First-principles data

1T-NbSe2 was studied in DFT-PBE (remark: doubtful: it includes the strain energy of another functional's geometry), where its formation energy equals -0.8 eV/atom.
O6 Ru1 Sn1 Sr2 in I4/m was studied in DFT-PBE, where its density of states within about 0.2 eV of the Fermi level equals 0.487 states/eV per atom, its spin polarisation near the Fermi level equals -99.94 % and its largest spin moment on one atom equals 1.205 μB.
Experimentally, S1 Se1 W1 (P3m1) has an optical gap of 1.84 eV (film, 1 layer, photoluminescence band centre). S1 Se1 W1 in P3m1 (+2.4% (0001) biaxial strain, out-of-plane dimension fixed) was studied in HSE06@PBE, where its calculated band gap equals 0.8 eV.
Within PW91, Ge3 Si5 in P-43m (biaxially strained by +1.2% in the (111) plane) is found to have a calculated band gap of 0.5 eV.
Within DFT-PBE, a free-standing 2D crystal of O2 Rh1 (under an in-plane biaxial strain of -1%) is found to have a work function of 7.0 eV.
Within PET-OMat-S (machine-learned potential), AuCrTe2 in P-3m1 (+1% biaxial strain in the (11-20) plane) is found to have a volume of 24 Å³/atom.
Li2IrOsO6 in R3 was studied in DFT-PBEsol, where its formation energy equals -1.3 eV/atom.
Within DFT-PBE, Ti2Pd3Ni3 in P63/mmc is found to have a volume of 14 Å³/atom.